DFT results

When trigonal SiGe (P3m1) is calculated with GGA-PBEsol, the lowest optical-branch frequency at the BZ center (negative for an imaginary mode) is 68.08 cm-1.
When orthorhombic VAsBr (Cmmm) (at 3 GPa) is calculated with GGA-PBEsol, the atomic volume is 20 Å³ per atom.
We ran PBE0@PBE on orthorhombic BaSrHfZrO$_6$ (Pmmm) (sheared by +2.25% between the [001] and [010] axes) (remark: doubtful: the cells may differ in a second way, such as a distortion that only some of them made, so their differences needn't come from the stated change) and found that its calculated VBM–CBM gap is 5.9 eV.
We ran GGA-PBEsol on NaLaSn2O6 (P4/mmm) (at 12 GPa) and found that its calculated smallest valence-to-conduction band gap at the same k-point is 2.687 eV.
We ran GGA-PBEsol on monoclinic SiSn (Cm) (-1% isotropic strain within the (100) plane) and found that its density of states within about 0.2 eV of the Fermi energy is 0.086 states/eV per atom, its strain energy is 2.290 meV per atom and its mean in-plane stress σ$_∥$ (positive = tensile) is -1.318 GPa.
We ran GGA-PBE on monoclinic H$_4$MgO$_2$Cl$_2$ (C2/m) and found that its atomic volume is 14 Å³ per atom. Experimentally, it has a volume of 12.65 Å³/atom (298 K, diffraction).
We ran GGA-PBEsol on trigonal YScInN$_3$ (P3m1) and found that its calculated VBM–CBM gap is 1.1 eV.
We ran PET-OMat-S+D3(BJ) (machine-learned potential) on rhombohedral Sc$_2$Y$_2$AlN$_5$ (R3m) and found that its atomic volume is 12 Å³ per atom.
When orthorhombic Sc$_3$Mn$_2$OsSi$_3$ (Amm2) is calculated with GGA-PBE, the total magnetic moment per atom is 0.5 μB/atom.
When tetragonal Sr$_2$TiNbO$_6$ (P4/mmm) is calculated with SevenNet-0 (machine-learned potential) (remark: without LO-TO splitting), the ω$_{max}$(Γ) is 638 cm-1.
When rhombohedral Sn$_2$WSiO$_8$ (R3m) (at 0.5 GPa) is calculated with GGA-PBEsol, the calculated VBM–CBM gap is 1.7 eV.
We ran rSCAN on trigonal InY$_3$Al$_2$N$_6$ (P3m1) and found that its direction-averaged hole mass m$_h$ (harmonic mean) is 0.517 m_e.
We ran CHGNet 0.3.0 (machine-learned potential) on orthorhombic Pb$_2$ZrHfO$_6$ (Pmm2) (-1.6% uniaxial deformation along [001]) and found that its atomic volume is 15 Å³ per atom.
We ran MACE-MPA-0 (machine-learned potential) on trigonal CaCdAlSi$_2$ (P3m1) and found that its stiffness matrix element C44 is 25.46 GPa.
We ran LDA (VWN) on tetradymite-type Sb$_2$SeTe$_2$ (-1% isotropic strain within the (0001) plane) and found that its calculated VBM–CBM gap is 0.0 eV. Experiment gives unstrained Sb2SeTe2 (R-3m) a band gap of 0.34 eV (296 K, optical transmission).
We ran r²SCAN on trigonal InScN$_2$ (P3m1) and found that its direction-averaged hole mass m$_h$ (harmonic mean) is 0.580 m_e.
We ran r²SCAN on rutile (titania) and found that its calculated VBM–CBM gap is 2.4 eV. In experiments on it, the band gap is 3.03 eV (rutile).
When orthorhombic barium metagermanate (Amm2) is calculated with MACE-MPA-0 (machine-learned potential), the E$_f$ is -2.2 eV atom⁻¹.
When TaC (F-43m) is calculated with GGA-PBEsol, the atomic volume is 14 Å³ per atom. Measurements on TaC (Fm-3m) find a volume of 11.04 Å³/atom (diffraction).
We ran GGA-PBE on HfTi2O6 (P-3m1) and found that its E$_f$ is -2.9 eV atom⁻¹.
When hexagonal tantalum diboride (sheared by +1.12% between the [11$\bar{2}$0] and [1$\bar{1}$00] axes) is calculated with GGA-PBE (remark: without LO-TO splitting), the ω$_{max}$(Γ) is 813 cm-1.
When TaSSe (P-6m2) is calculated with PBE+D3(BJ), the energy relative to the P63mc ordering is 6.905 meV per atom.
We ran GGA-PBEsol on inverse perovskite Ca$_3$SnO (sheared by +6.75% between the [001] and [110] axes) and found that its strain energy is 16.67 meV per atom and its σ$_{shear}$ is 3.640 GPa.
We ran MACE-MPA-0 (machine-learned potential) on Na6GeSe (P-6m2) (remark: without LO-TO splitting) and found that its ω$_{max}$(Γ) is 189 cm-1.